Crystal	Symmetry	Case	lab value	Theory	Remark	Result
V2IrRh	Cmmm	2 + 2 superlattice	-	r²SCAN	-	calculated band-gap energy 0.00 eV
BaScN3	Pm-3m	-	-	PET-MAD-S 1.6 (machine-learned potential)	-	atomic volume 15.6 Å^3/atom
RuWCo2	Pmm2	3 + 3 superlattice	-	PET-OMat-S (machine-learned potential)	-	formation energy per atom 0.05 eV atom⁻¹
PtGeTe	P213	-	-	HSE	-	a-axis length 6.260 angstrom; theoretical density 10.71 g/cm3; mean nearest-neighbour distance 2.571 angstrom; mean nearest-neighbour (NN) distance of tellurium for a coordination number of 4 2.670 angstrom
LaCoGa2Bi	P4/mmm	-	-	GGA-PBEsol	-	Debye temperature Θ_D from the average sound velocity 232.1 K
HoOH	F-43m	-	-	SOGGA11	doubtful: the cell isn't fully relaxed	Poisson's ratio (Voigt–Reuss–Hill average) 0.126; longitudinal wave velocity of the polycrystalline aggregate 4.486 km s⁻¹; speed of sound (shear waves, polycrystal) 2.936 km s⁻¹; Debye temperature Θ_D from the average sound velocity 415.5 K
hexagonal close-packed tin	-	-	Sn (I41/amd): volume = 27.05 Å³/atom (diffraction)	DFT-LDA	-	atomic volume 25.5 Å^3/atom
Co2PdNi3	P3m1	-	-	EAM (force field)	-	elastic modulus C44 56.59 GPa; maximum zone-centre vibrational frequency of the computational cell 306.3 cm⁻¹; Poisson's ratio (Voigt–Reuss–Hill average) 0.333; longitudinal wave velocity of the polycrystalline aggregate 5.212 km s⁻¹; speed of sound (shear waves, polycrystal) 2.610 km s⁻¹; Debye temperature Θ_D from the average sound velocity 382.9 K
nickel dioxide (NiO2)	-	sheet, two layers, turned 180°, O over O	-	TASK	-	calculated band-gap energy 1.62 eV
Ba2Sr2Hg3Ga	Pm	2 + 2 superlattice	-	rMS-RPBEl	-	average DOS within approximately ±0.4 eV of the Fermi level 0.845 states/eV per atom
ScCu4Sn	F-43m	-	-	r²SCAN	-	atomic volume 14.6 Å^3/atom
BaSrZn2Si2	P4mm	-	-	MN15-L	-	average DOS within approximately ±0.4 eV of the Fermi level 0.174 states/eV per atom
YScTi4Co2	P-1	2 + 2 superlattice	-	r²SCAN	-	calculated band-gap energy 0.00 eV
Ni2CuPb	Pmmn	-	-	DFT-LDA	-	average DOS within approximately ±0.4 eV of the Fermi level 0.599 states/eV per atom
LaCd3	Fm-3m	-	-	PET-OMAD-S (machine-learned potential)	-	atomic volume 24.7 Å^3/atom
nickel monoboride (NiB)	Cmcm	-	-	DFT-LDA	-	average DOS within approximately ±0.4 eV of the Fermi level 0.301 states/eV per atom
Li2GeSe3	Cc	-	-	r²SCAN	-	hole effective mass (harmonic mean over directions) 0.628 m_0
Re2S2TeSe	P-4m2	2 + 2 superlattice	-	HSE	-	calculated band-gap energy 0.65 eV
MnFeCo2Ge2	P21/c	2 + 2 superlattice	-	GGA-PBEsol	-	power reflection coefficient at 589 nm 57.39 %; refractive index at 589 nm 3.020; imaginary part of the refractive index at 589 nm 3.491; refractive index at 193 nm 1.906; imaginary part of the refractive index at 193 nm 2.274
V2FeRu	P4/mmm	1 + 1 superlattice	-	r²SCAN	-	average DOS within approximately ±0.4 eV of the Fermi level 0.867 states/eV per atom; DOS spin polarization near E_F 22.22 %; largest atomic spin magnetic moment 2.269 Bohr magnetons
tetragonal germanium phosphide	-	-	-	r²SCAN+rVV10	-	average DOS within approximately ±0.4 eV of the Fermi level 0.195 states/eV per atom
MgYCuAs2	P3m1	-	-	r²SCAN	-	elastic modulus C44 41.01 GPa; speed of sound (shear waves, polycrystal) 2.905 km s⁻¹; Debye temperature Θ_D from the average sound velocity 350.2 K
SmBiO2Br2	P4mm	1 + 1 superlattice	-	rev-vdW-DF2	-	formation energy per atom -2.11 eV atom⁻¹
chalcopyrite-type zinc silicon phosphide	-	-	-	GGA-PBEsol	-	atomic volume 18.7 Å^3/atom